trigonal Rb₂Hf₉N₁₂ in P31m by DFT (r2SCAN) -> cell volume per atom 14.4 Å³ per atom
monoclinic La₃CoC₄ in C2/m by r2SCAN+rVV10 -> cell volume per atom 16.8 Å³ per atom
orthorhombic ZnSiSe₂ in Pnma by r2SCAN+rVV10 -> cell volume per atom 23.4 Å³ per atom
triclinic PdTe₁₅S₇O₅₂(SO₄) in P1 by r2SCAN+rVV10 -> cell volume per atom 14.1 Å³ per atom
AuGaTe2 in P-4m2 by r2SCAN+rVV10 -> cell volume per atom 29.7 Å³ per atom
RuCd7As16 in I222 by r2SCAN+rVV10 -> cell volume per atom 24.2 Å³ per atom
orthorhombic ordered In₀.₂₅Al₀.₇₅Sb in Pmc2₁ by DFT (r2SCAN) -> cell volume per atom 30.8 Å³ per atom
AlZr2Ti2TaN6 in C2/m by DFT (r2SCAN) -> cell volume per atom 10.3 Å³ per atom
rhombohedral Sc₆Cu₆Be₁₄Zn₃ in R3̄m by DFT (r2SCAN) -> cell volume per atom 12.2 Å³ per atom
tetragonal Li₈Ag₃₂AuF₃₉ in P4 by DFT (r2SCAN) -> cell volume per atom 13.1 Å³ per atom
tetragonal AgMgCdAlS₄ in I4̄ by r2SCAN+rVV10 -> cell volume per atom 22.3 Å³ per atom
GeMo2O6 in Pbcn by DFT (r2SCAN) -> cell volume per atom 10.3 Å³ per atom
Sc10C3O8 in P-1 by DFT (r2SCAN) -> cell volume per atom 11.9 Å³ per atom
rock-salt ScS in Fm-3m by DFT (r2SCAN) -> cell volume per atom 17.7 Å³ per atom; vs observed: volume 17.23 Å³/atom (diffraction)
orthorhombic CsRbBa₂Hf₂Ta₂O₁₂ in Pmma by DFT (r2SCAN) -> cell volume per atom 15.3 Å³ per atom
rhombohedral YInTe₂ in R3̄m by r2SCAN+rVV10 -> cell volume per atom 33.4 Å³ per atom
monoclinic In₂V₂O₇ in C2/m by r2SCAN+U -> cell volume per atom 13.3 Å³ per atom
monoclinic Mg₂AlGeAs₃Te in P2₁ by hybrid DFT (HSE06) -> cell volume per atom 26.2 Å³ per atom
rhombohedral Ti₁₀Hg₇N₆ in R3m by DFT (PBEsol) -> cell volume per atom 14.2 Å³ per atom
orthorhombic Ru₄Ga₃Ge in Pmmm by DFT (r2SCAN) -> cell volume per atom 13.5 Å³ per atom
tetragonal Y₄ZrSi₃ in I4/mcm by DFT (r2SCAN) -> cell volume per atom 23.5 Å³ per atom
monoclinic TiGe₂F₈ in Pc by r2SCAN+rVV10 -> cell volume per atom 13.9 Å³ per atom
orthorhombic CsReO₄ in Pbcn by r2SCAN+rVV10 -> cell volume per atom 21.6 Å³ per atom
orthorhombic GaSi₇Te₂ in Cmc2₁ by r2SCAN+D4 -> cell volume per atom 24.3 Å³ per atom